Formula  Symmetry  Method  Remark  Result  lab value
GaMoO4F  P4/nmm  HSE12s  -  CBM effective mass 1.40 m0  -
tantalum dioxide  P-3m1  rVV10  -  volume 12.8 Å³/atom  TaO2 (I41/a): volume = 11.31 Å³/atom (diffraction)
InGa5As6  P3m1  GFN1-xTB (tight binding)  without LO-TO splitting  ω_max(Γ) 257 cm-1  -
Ba3SrTa2O9  P-3m1  r²SCAN  without LO-TO splitting  ω_max(Γ) 838 cm-1  -